GFN1-xTB (tight binding) run on cobalt nickel silicide (CoNiSi4) (R-3m), -0.5% (10-10) biaxial strain finished: strain energy per atom = 0.323 meV per atom, average in-plane stress (σxx + σyy)/2 (tensile > 0) = -0.774 GPa
DFT (PBEsol) run on LaPd2 intermetallic (P6/mmm), +1% (0001) biaxial strain finished: unit-cell parameter a = 4.528 Å, unit-cell edge length c = 3.681 Å, crystal density = 8.936 g/cm3, average nearest-neighbour interatomic distance = 2.809 Å, shortest La–neighbor distance in the first coordination shell = 3.197 Å, first-shell La bond distance (max.) = 3.197 Å
DFT (PBEsol) run on calcium lead zirconium oxide (CaPbZr2O6) (P4/mmm) (remark: doubtful) finished: CBM effective mass = 0.45 m_0
GLLB-SC run on Zn3Sb2S2Cl8 (C2/m) finished: calculated minimum direct energy gap = 4.631 eV
hybrid DFT (HSE06) run on β-copper(I) aluminate finished: calculated minimum direct energy gap = 2.147 eV
DFT (PBE) run on cubic hafnium dioxide finished: atomic volume = 10.9 A^3/atom [experimental value: volume = 11.15 Å³/atom (diffraction)]
GW (G0W0@PBE) run on lead tin titanium oxide (Pb2SnTiO6) (P4mm), at a pressure of 12 GPa finished: calculated minimum direct energy gap = 3.670 eV
DFT (PBE) run on zinc blende Si0.5Ge0.5 finished: VRH shear modulus G = 56.22 GPa, VRH Young's modulus = 134.6 GPa, energy difference ΔE with respect to the Pmma phase = 6.16 meV per atom, Poisson's ratio νH in the Hill approximation = 0.197, empirical-model Hv = 8.490 GPa
DFT (LDA) run on yttrium indium nitride (Y5InN6) (C2/m), constrained to the Sc5InN6 lattice finished: calculated band-gap energy = 0.16 eV
DFT (PBEsol) run on HfGe3O8 (P-42m) finished: crystal density = 7.312 g/cm3, average nearest-neighbour interatomic distance = 1.837 Å, unit-cell parameter a = 4.701 Å, unit-cell edge length c = 5.389 Å, average distance from the Ge site to its first coordination shell = 2.022 Å
SCAN run on silver lanthanum iodide (AgLaI4) (Pmc21) finished: calculated minimum direct energy gap = 2.398 eV
DFT (PBEsol) run on titanium tantalum carbide (TiTaC2) (Pmmn), uniaxial strain ε = +0.8% along [100] finished: atomic volume = 10.5 A^3/atom
DFT (LDA) run on tetragonal Ru2Ge3 finished: CBM effective mass = 2.05 m_0
PET-MAD-S 1.6 (machine-learned potential) run on aluminium tantalate (P1), Cm chemical order, 62% hetero-pairs finished: energy relative to the ordered Cmc21 structure = -51.31 meV per atom
DFT (LDA) run on iron cobalt boride (Fe3CoB2) (Fmm2), +1.6% (010) biaxial strain finished: net magnetization = 0.90 Bohr magnetons per atom
DFT (PBE) run on gallium indium oxide (GaInO3) (Cm) finished: calculated minimum direct energy gap = 1.198 eV [experimental value: GaInO3 (β-Ga2O3 type, C2/m): band gap = 3.3 eV (approximate)]